First-principles data

PW91 gives PbSnTe2 (110) [P4/mmm, No. 123] (19.4 Å thick) (remark: doubtful: it includes the strain energy of another functional's geometry) a γ_surf of 0.0 J m-2.
PBEsol predicts that MgCd2C3N6 [C2/m, No. 12] has an average electronic part of the relative permittivity of 4.231 and a long-wavelength index of refraction (isotropic average) of 2.057.
r²SCAN+rVV10 gives a neutral W-on-S antisite in NbWSSe3 [Pmm2] (24-atom cell) (remark: doubtful: the cells may differ in a second way, such as a distortion that only some of them made, so their differences needn't come from the stated change) an avg. 1NN radial relaxation around the defect (+ outward, − inward) of -0.138 Å and a greatest distance moved by any host atom of 0.801 Å.
WC predicts that InGaAlP3 (11-20) [P3m1, No. 156] (7.9 Å thick) (remark: doubtful: it includes the strain energy of another functional's geometry) has a γ_surf of 0.8 J m-2.
PBEsol predicts that silica [P1, No. 1] has a cell parameter a of 4.930 Å, a lattice parameter b of 7.099 Å, a c of 7.109 Å, a calculated density of 1.936 g/cm3, an average nearest-neighbor distance ⟨d_NN⟩ of 1.620 Å and a mean bond length at the Si site for 4-fold coordination of 1.625 Å. In experiments on it, the density is 2.281 g/cm³ (α-tridymite, triclinic (pseudo-orthorhombic)).
WC gives Janus PtSSe [P3m1] a mean magnitude of the group velocity on the Fermi surface of 4.097 10⁵ m/s.
LDA gives Si substituting for Al (next to 3 Ag, 6 Al, 1 Ni and 1 Pt) in PtNiAg2Al6 [Cm] (8.33% Si) a density of electronic states g(E) within roughly 0.4 eV on either side of the Fermi level of 0.235 states/eV per atom.
B3LYP+D4 gives a neutral Al vacancy (site 1 of 3) in Na7Al3O8 [P-1] (36-atom cell) a calculated largest E_g near the Fermi energy of 1.848 eV, a calculated E_LUMO − E_HOMO of 1.359 eV, a total spin moment per cell of 3 Bohr magnetons and a highest spin magnetic moment among all atomic sites of 0.842 Bohr magnetons.
PBE gives the (0001) surface of Te [P3121] (6.0 Å film) a calculated lowest direct band-gap energy E_dir of 0.837 eV. In experiments on bulk Te (P3121), the band gap is 0.33 eV.
AM05 predicts that YLuO3 (11-20) [P63/mmc, No. 194] (5.5 Å thick) (remark: doubtful: it includes the strain energy of another functional's geometry) has a γ_surf of 1.4 J m-2.
PBEsol predicts that NbMoN2 (11-20) [P-6m2, No. 187] (5.8 Å thick) has a γ_surf of 2.6 J m-2.
PBE predicts that a two-dimensional crystal of PbGeSe2 (remark: doubtful) has a valence band maximum below the vacuum level of 5.3 eV.
PBEsol predicts that KCu3S2 (100) [C2/m, No. 12] (6.6 Å thick) has an average nearest-neighbor distance ⟨d_NN⟩ of 2.343 Å, a slab thickness between the outermost nuclei of 5.547 Å and a minimum distance between any two atoms of 2.202 Å.
HSE06 gives Sr2Ca2Bi2O (100) [Imm2, No. 44] (9.6 Å thick) a conduction band minimum below the vacuum level of 2.6 eV.
PBE+D3(BJ) predicts that a two-dimensional crystal of skippenite (Bi2Se2Te) (2 ML) has a conduction band minimum below the vacuum level of 4.8 eV.
PBE gives the Ba_{i}^{×} defect in benitoite (BaTiSi3O9) (28-atom supercell) a total spin moment per cell of 2 Bohr magnetons and a highest spin magnetic moment among all atomic sites of 0.818 Bohr magnetons.
GFN1-xTB (tight binding) gives Ge3SiC [Cm, No. 8] a volume per atom of 19 Å^3/atom.
LDA gives a two-dimensional crystal of SnPb3O4 [I4mm, No. 107] (3 ML) (remark: doubtful) a conduction band minimum below the vacuum level of 2.4 eV.
HSE06 predicts that Bi substituting for Ge in rutile GeO2 [P42/mnm] (1 in 8) (remark: doubtful) has a calculated largest E_g near the Fermi energy of 1.312 eV, a total spin moment per cell of 0.000 Bohr magnetons and a highest spin magnetic moment among all atomic sites of 0.000 Bohr magnetons. Experimentally, undoped GeO2 (rutile, P42/mnm) has a band gap of 4.68 eV (10 K, optical absorption).
PBE predicts that TiSnS4 [P2/m, No. 10] has a density of electronic states g(E) within roughly 0.4 eV on either side of the Fermi level of 0.199 states/eV per atom.
PBE predicts that the La_{Sr} defect in BaSrNb2O6 [Fm-3m, No. 225] (on 1 of 4 sublattice sites) (remark: doubtful) has a substitution energy E_sub of 0.5 eV.
PBE+D3(BJ) gives a two-dimensional crystal of NbMoS4 [Cm, No. 8] (layer number N = 1) a density of electronic states g(E) within roughly 0.2 eV on either side of the Fermi level of 0.494 states/eV per atom.
PBEsol gives Cd substituting for Cu in Ba2CuO2Cl [R-3m] (1 in 4) a cell parameter a of 4.216 Å, a c of 28.84 Å, a ⟨d⟩ from the doped site to its 2 NNs of 2.121 Å and a per-atom volume change ΔV/V_0 of 1.823 %.
PBE predicts that magnesium metavanadate [C2/m, No. 12] has a volume per atom of 14 Å^3/atom.
HSE06@PBE gives GaBAsSb (11-20) [R3m, No. 160] (7.6 Å thick) a valence band maximum below the vacuum level of 5.1 eV.
MEAM (force field) predicts that PdNi2 [P-3m1] has a volume per atom of 12 Å^3/atom.
r2SCAN predicts that BaPtSi3 (100) [I4mm, No. 107] (8.8 Å thick) (remark: doubtful) has a density of electronic states g(E) within roughly 0.2 eV on either side of the Fermi level of 0.362 states/eV per atom.
PBE+D3(BJ) predicts that a two-dimensional crystal of Hf3TiS8 [P-3m1, No. 164] (3 ML) (remark: doubtful) has a cleavage energy of 0.5 J m-2.
PBEsol predicts that InAlO3 (11-20) [R3c, No. 161] (7.7 Å thick) has a γ_surf of 1.4 J m-2.
PBEsol gives Sb2AsS2 [C2/m, No. 12] (remark: doubtful: the average over energy may be far from the value at the Fermi level itself, and can even change the other way) a density of electronic states g(E) within roughly 0.4 eV on either side of the Fermi level of 0.052 states/eV per atom.
HSE06@PBE gives the Te_{S} defect (site 3 of 3) in Ga8Se5S3 [P3m1, No. 156] (on 1 of 9 sublattice sites) a calculated largest E_g near the Fermi energy of 1.733 eV and a calculated E_LUMO − E_HOMO of 1.733 eV.
PBEsol gives the (010) surface of MnP-type PtGe [Pnma] (3.7 Å film) a γ_surf of 1.0 J m-2.